rhombohedral ZnHg3Se4 [R3m, #160] | vdW-DF3-opt1 | E_f: -0.25 eV per atom
tetragonal Zn2MnBa2As2O2 [I4/mmm, #139], -1% biaxial strain in the (001) plane | DFT-r2SCAN | a: 4.180 angstrom | lattice parameter c: 19.68 angstrom | theoretical density: 6.201 g/cc | mean nearest-neighbour (NN) spacing: 2.446 angstrom | minimum distance from Mn to its nearest neighbors: 2.090 angstrom | d_max from Mn to its first coordination shell: 2.090 angstrom; vs measured: unstrained Zn2MnBa2As2O2 (I4/mmm): a = 4.243, c = 19.509 Å (295 K, powder neutron diffraction)
hexagonal GaBNAs [P-6m2, #187], +1% biaxial strain in the (0001) plane, other dimensions held | HSE06+D3(BJ) | calculated band gap: 0.44 eV
3R-gallium selenide | HSE06+D3 (remark: without LO-TO splitting) | ω_max(Γ): 312 cm-1; vs measured: highest zone-centre phonon 307.4 cm⁻¹ (γ, single crystal, 298 K, A1 mode, Raman scattering)